We ran rVV10 on Na3H2F (I4/mmm, no. 139) and found that its theoretical smallest direct gap is 4.798 eV.
We ran HSE12s+SOC on Li2ZnIn2Se4S (Cm, no. 8) and found that its theoretical smallest direct gap is 2.408 eV and its hole mass (harmonic mean over directions) is 0.476 m_e.
When LuSH (P-6m2) (on the lattice of YSH) is calculated with HSE, the theoretical smallest direct gap is 3.101 eV.
We ran MN12-SX on ZnWN2 (P6_3/mmc, no. 194) (-2.25% biaxial strain in (10-10), no Poisson relaxation) and found that its theoretical smallest direct gap is 2.566 eV.
We ran HSE on CsLiCu2Br4 (I222) and found that its theoretical smallest direct gap is 4.292 eV.
We ran GGA-PBEsol on ordered ZnS0.25Se0.75 (P3m1, no. 156) (under 4.5 GPa pressure) and found that its theoretical smallest direct gap is 1.559 eV.
When Ga3AlN3P (R3m, no. 160) (+2% biaxial strain in (0001), no Poisson relaxation) is calculated with GGA-PBEsol, the theoretical smallest direct gap is 0.290 eV.
We ran r²SCAN+rVV10 on GeF4 (I-43m, no. 217) (under 3 GPa pressure) and found that its theoretical smallest direct gap is 6.077 eV.
We ran v2-sregTM on K2NiF4-type Ca2SiO4 (I4/mmm, no. 139) (+2.4% strain applied along the [110] axis) and found that its theoretical smallest direct gap is 5.167 eV.
We ran GGA-PBEsol on GaAsS4 (I-4, no. 82) (in the InAsS4 lattice) and found that its theoretical smallest direct gap is 1.992 eV.
We ran DD-RSH-CAM on SrO2 (Cmcm) (-1% biaxial strain in the (001) plane) and found that its theoretical smallest direct gap is 7.636 eV.
We ran HSE12s on LuInW2O8 (P-3m1) (on the lattice of ScInW2O8) and found that its theoretical smallest direct gap is 4.933 eV.
We ran PBE0 on Hf2N2S (P-3m1, no. 164) (+1.5% strain applied along the [0001] axis) and found that its theoretical smallest direct gap is 3.790 eV.
When Ag2ZrF6 (P-31m, no. 162) is calculated with r²SCAN, the theoretical smallest direct gap is 2.955 eV.
Experiment gives Si (phase not stated) at ambient pressure a smallest direct gap of 3.45 eV (5 K, at Γ point). When Si (P2_1/m, no. 11) (under 8 GPa pressure) is calculated with r²SCAN0, the theoretical smallest direct gap is 1.504 eV.
We ran r²SCAN+rVV10 on CdI2-type HfS2 (under 2 GPa pressure) and found that its theoretical smallest direct gap is 2.097 eV.
When SrPbSe2 (R-3m, no. 166) is calculated with HSE12, the theoretical smallest direct gap is 2.351 eV.
When Mg2Hg2Se3Te (P3m1) (-1% biaxial strain in the (0001) plane) is calculated with HSE, the theoretical smallest direct gap is 0.842 eV, the energy relative to the unstrained cell is 1.508 meV/atom and the mean in-plane stress, positive in tension is -0.823 GPa.
When CsZn2BO3Cl2 (R32, no. 155) is calculated with rSCAN, the theoretical smallest direct gap is 4.753 eV.
We ran HSE on RbTaF6 (Fm-3m) (+2% uniaxial strain along [111]) and found that its theoretical smallest direct gap is 8.807 eV.
When InAl2As2Sb (Pm, no. 6) is calculated with HSE, the theoretical smallest direct gap is 0.922 eV.
We ran r²SCAN on Ag8SF6 (R-3, no. 148) and found that its theoretical smallest direct gap is 0.516 eV.
Measurements on BN (hexagonal layered, P63/mmc) find a smallest direct gap of 6.36 eV (film, 300 K, photocurrent excitation spectroscopy). When r-BN (-0.75% (0001) biaxial strain) is calculated with DD-RSH-CAM, the theoretical smallest direct gap is 7.370 eV.
We ran WC on CaS2 (Immm) (on the lattice of BaS2) and found that its theoretical smallest direct gap is 1.717 eV.
When Sc2CuAgSn2S6 (Cm) (-1% uniaxial strain along [100]) is calculated with GGA-PBEsol, the theoretical smallest direct gap is 1.002 eV.
When YAgSSe (Cmm2, no. 35) (+1.5% strain applied along the [010] axis) is calculated with vdW-DF-cx, the theoretical smallest direct gap is 0.913 eV.
We ran HSE on ordered Sc0.25Ga0.25Al0.5N (Cmmm, no. 65) (+1% (100) biaxial strain) and found that its theoretical smallest direct gap is 3.592 eV.
When GeSiC (Imm2, no. 44) (+3% strain applied along the [100] axis) is calculated with optB88-vdW, the theoretical smallest direct gap is 0.171 eV.
When ordered LiBaP0.5As0.5 (P-6m2, no. 187) is calculated with HLE16, the theoretical smallest direct gap is 1.817 eV.
When Ba3Hf2O7 (I4/mmm, no. 139) is calculated with B3PW91, the theoretical smallest direct gap is 5.564 eV.
When InGa2Al3Sb6 (P3m1, no. 156) (-2% (11-20) biaxial strain) is calculated with HSE, the theoretical smallest direct gap is 0.716 eV, the energy relative to the unstrained cell is 8.680 meV/atom and the mean in-plane stress, positive in tension is -2.345 GPa.
We ran rev-vdW-DF2 on SiAsS (P-1, no. 2) (+1.2% strain applied along the [100] axis) (remark: doubtful: it relaxed to a cell whose proportions differ from the given one's by over 8%) and found that its theoretical smallest direct gap is 1.731 eV.